Computed values

Ag₁₅CuBe₈Ge₈O₃₂ [C2] / HSE06 / calculated fundamental gap including spin–orbit effects 1.46 eV / mass density 6.26 g/cm^3
tetragonal NbRu / r²SCAN / mass density 10.21 g/cm^3 / ΔE vs. competing phases 81 meV per atom / atomization energy per atom 6.57 eV per atom / density of states at the Fermi level 1.12 per eV per atom
Fe4SnSe9 [P-1] / r2SCAN+rVV10 / mass density 7.01 g/cm^3 / ΔE vs. competing phases 42 meV per atom / atomization energy per atom 3.72 eV per atom
Cd₄ZnTe₅ [I4̄] / r2SCAN+rVV10 / mass density 5.77 g/cm^3 / ΔE vs. competing phases 3 meV per atom / atomization energy per atom 2.47 eV per atom
Mg₃NiGa₃ [C2/m] / r²SCAN / magnetic moment per atom 0.00 Bohr magnetons per atom
Ti3B8O6N8 [P21] / r²SCAN / atomic volume 10.1 Å3/atom
NiTi(PO₄)₂ [C2/m] / r2SCAN+U / magnetic moment per atom 0.00 Bohr magnetons per atom
LiNi₃Al₂ [P3̄m1] / r²SCAN / elastic shear modulus 42 GPa / Young's modulus E 115 GPa
Ni5Rh2O8 [Immm] / r2SCAN+U / mass density 7.00 g/cm^3
Ca7Ta8O27 [R3m] / r²SCAN / E_form -3.24 eV per atom
Nb3V7O20 [Cm], (100) surface / r²SCAN / surface energy per unit area 0.80 J/m²
MnFe₃N₄ [P4̄3m] / r²SCAN / elastic shear modulus 54 GPa / Young's modulus E 146 GPa
HfTe₄ [Cccm] / r2SCAN+rVV10 / magnetic moment per atom 0.00 Bohr magnetons per atom
K2Sn2O3 [P42/nnm] / r²SCAN / magnetic moment per atom 0.00 Bohr magnetons per atom
Hf₂GeSiO₈ [I4̄m2] / r²SCAN / bulk modulus B 229 GPa
Ir₂Be₂Zn [P4/mbm], (210) facet / RPBE / DFT-RPBE adsorption energy E_ads of C 1.41 eV
BaCdTiTe4 [Ama2] / HSE06 / calculated minimum direct energy gap 2.20 eV / calculated fundamental gap including spin–orbit effects 2.04 eV
Mn2Fe7Si3 [P21/m] / r²SCAN / E_form -0.19 eV per atom
LiZn₃GaO₅ [Pna2₁], (130) facet / r²SCAN / surface energy per unit area 1.12 J/m²
Pb₂Mn₅O₁₂ [P1̄] / r2SCAN+U+rVV10 / bulk modulus B 72 GPa
Ag2HfO3 [P31m], (11-22) surface / r²SCAN / surface energy per unit area 0.87 J/m²
HfTi₂Mo₃C₆ [R3m], dilute Cu impurity / r²SCAN / dissolution energy of copper 3.29 eV / Cu solution enthalpy at saturation 3.29 eV / ΔV_rel(Cu) 9.0 Å³ / solution enthalpy difference (at saturation minus from the element) 0.00 eV
SiS₂ [Pn3̄m] / HSE06 / atomic volume 47.0 Å3/atom [experiment: SiS2 (I-42d): volume 21.34 Å³/atom (diffraction)]
CsBaRu₂Ir₂As₄ [P4̄m2] / r²SCAN / E_form -0.71 eV per atom
Ti₂Ir₃Zn [C2/m] / PBEsol / E_form -0.75 eV per atom
Cu₃Ga₂W₂O₁₂ [Pn3̄] / r2SCAN+U / mass density 7.42 g/cm^3 / ΔE vs. competing phases 32 meV per atom
Ta₆NiOs [Pm3̄] / r²SCAN / bulk modulus B 237 GPa
GaAl4P5 [Cmc21], interstitial H / r2SCAN+rVV10, against HSE06's band edges / donor transition level below the conduction band minimum 1.32 eV / defect acceptor level above the valence band edge 1.22 eV / deepest defect level measured from the nearest band edge 1.22 eV / formation energy of interstitial H⁺ with the Fermi level at the valence band maximum 0.89 eV
hexagonal CrSi₂ / r²SCAN / bulk modulus B 216 GPa [experiment: bulk modulus 172 GPa (single crystal)]
YScS₃ [R3c], (101̄7) facet / r²SCAN / surface energy per unit area 0.82 J/m²
Be₅Al₆Ge₅As₁₆ [P4̄] / HSE06 / calculated electronic band gap 0.89 eV
W₇Mo [R3̄m] / r²SCAN / elastic shear modulus 158 GPa / Young's modulus E 406 GPa